Simulation summary

| Formula | Space group | Case | Theory | Remark | Result | experiment |
|---|---|---|---|---|---|---|
| Y$_{2}$Pt$_{4}$ZnGa$_{3}$ | P$\bar{4}$m2 | - | PBEsol | doubtful: two programs disagree under PBEsol | 193 nm refractive index 1.468 | - |
| Mg$_{2}$Cd$_{2}$S$_{3}$Se | Cmm2 | - | r2SCAN | - | E$_{f}$ -1.21 eV per atom | - |
| orthorhombic beryllium silicon nitride | Pna2$_{1}$ | (010) biaxial strain, ε = -0.5% | PET-MAD-S 1.6 (machine-learned potential) | - | cell volume per atom 8.2 Å³/atom | unstrained BeSiN2 (Pna21): volume = 8.36 Å³/atom (diffraction) |
| Sr2ZnF6 | I4/mmm | - | sX-LDA | - | calculated electronic band gap 7.45 eV | - |
| AuTaBr$_{6}$ | R$\bar{3}$ | - | rSCAN | doubtful: it includes the strain energy of another functional's geometry | E$_{f}$ -0.87 eV per atom | - |
| V5Ta3 | P4/mmm | - | PET-OMAD-S (machine-learned potential) | without LO-TO splitting | ω$_{max}$(Γ) 255 cm-1 | - |
| Y$_{3}$Te$_{2}$S$_{2}$ | C2/m | - | LDA | - | electronic density of states near the Fermi level (within about 0.2 eV) 0.391 states/eV per atom | - |
| K$_{2}$ZrTaS$_{6}$ | Fm$\bar{3}$m | - | rSCAN | - | electronic density of states near the Fermi level (within about 0.2 eV) 0.365 states/eV per atom | - |
| KBaBi | F$\bar{4}$3m | - | LAK | - | cell volume per atom 50.7 Å³/atom | - |
| La$_{2}$Zn$_{5}$Ga$_{3}$ | P$\bar{4}$m2 | - | PET-OMat-S (machine-learned potential) | - | K$_{0}$ 68 GPa | - |
| Sc$_{8}$SnPb$_{3}$N$_{2}$ | Amm2 | - | PET-OMat-S (machine-learned potential) | - | K$_{0}$ 77 GPa | - |
| BNH$_{2}$ | P4$_{3}$2$_{1}$2 | pressurized to 1.5 GPa | HISS | - | calculated direct gap E$_{g}$,dir 7.194 eV; direction-averaged hole mass m$_{h}$ (harmonic mean) 5.464 m_e | - |
| Hg$_{5}$ZnSe$_{3}$Te$_{3}$ | P3m1 | - | Stillinger-Weber (force field) | - | VRH shear modulus G 17.40 GPa; Young's modulus (Voigt–Reuss–Hill average) 46.62 GPa; stiffness matrix element C11 71.84 GPa; stiffness matrix element C12 37.69 GPa; stiffness matrix element C13 34.88 GPa; stiffness matrix element C33 78.48 GPa | - |
| SbAs$_{3}$S$_{4}$Te$_{2}$ | Cm | lattice fixed to that of SbGa$_{3}$S$_{4}$Te$_{2}$ | HSE06 | - | electron effective mass m* 0.74 m_e | - |
| Fe2Ni9Pb | P4/mmm | - | r2SCAN | - | magnetic moment 0.95 μB per atom | - |
| NiAl$_{4}$ | P3$_{1}$21 | - | r2SCAN | - | D$_{calc}$ 3.551 g/cm3; mean nearest-neighbour distance 2.386 Å; a-axis length 6.041 Å; c lattice constant 7.396 Å; mean distance between the Al site and its first-shell neighbors 2.609 Å | - |
| MgSn$_{3}$Zn$_{2}$O$_{6}$ | Cmm2 | - | HSE06+D3(BJ) | - | calculated electronic band gap 1.19 eV | - |
| Cs3Ag2I | P4/mmm | +3% uniaxial strain along [100], other dimensions held | PBEsol | - | calculated direct gap E$_{g}$,dir 0.871 eV | - |
| Ir$_{3}$Te$_{2}$ | R32 | lattice fixed to that of Pt$_{3}$Te$_{2}$ | mBEEF | - | electronic density of states near the Fermi level (within about 0.2 eV) 0.670 states/eV per atom | - |
| Rh$_{5}$Zn$_{4}$Al | P4/mmm | - | HSE12+SOC | - | electronic density of states near the Fermi level (within about 0.2 eV) 0.280 states/eV per atom | - |
| SmAgPb | P6$_{3}$mc | sheared by +0.75% between the [1$\bar{1}$00] and [0001] axes | PET-OMat-S (machine-learned potential) | - | E$_{strain}$ 0.190 meV atom⁻¹; σ$_{shear}$ 0.304 GPa | - |
| TaVP2O10 | P4mm | - | DD-RSH-CAM | - | calculated direct gap E$_{g}$,dir 4.749 eV; median photon energy hν for optical transitions 10.72 eV | - |
| Hf$_{3}$ZrS$_{6}$Se$_{2}$ | C2/m | - | rev-vdW-DF2 | - | calculated electronic band gap 0.48 eV | - |
| TiMnInC | P6$_{3}$mc | - | r2SCAN | - | calculated electronic band gap 0.00 eV | - |
| ScTi3Bi2P2 | P3m1 | - | PET-MAD-S 1.6 (machine-learned potential) | - | K$_{0}$ 96 GPa | - |
| ilmenite zinc tin trioxide | - | - | HSE06 | - | calculated direct gap E$_{g}$,dir 3.447 eV | optical gap = 3.7 eV (at an unstated temperature, by optical absorption) |
| FeIr$_{2}$Al$_{4}$ | I4/mmm | - | HSE06 | - | electronic density of states near the Fermi level (within about 0.4 eV) 0.184 states/eV per atom | - |
| Pb$_{3}$FeNb$_{2}$O$_{9}$ | P$\bar{3}$m1 | - | r2SCAN+rVV10 | doubtful: it includes the strain energy of another functional's geometry | E$_{f}$ -2.12 eV per atom | - |
| Zr$_{2}$Ir$_{3}$CuSi$_{4}$ | P$\bar{4}$m2 | (001) biaxial strain, ε = +3% | optPBE-vdW | doubtful | E$_{strain}$ 9.204 meV atom⁻¹ | - |
| InGa$_{6}$N$_{4}$As$_{3}$ | R3m | - | HSE12s | - | calculated electronic band gap 0.00 eV | - |
| NbTaV$_{2}$C$_{4}$ | C2/m | - | r2SCAN | - | E$_{f}$ -0.62 eV per atom | - |
| RbAgSiF6 | P312 | - | rMS-RPBEl | - | electron effective mass m* 0.78 m_e | - |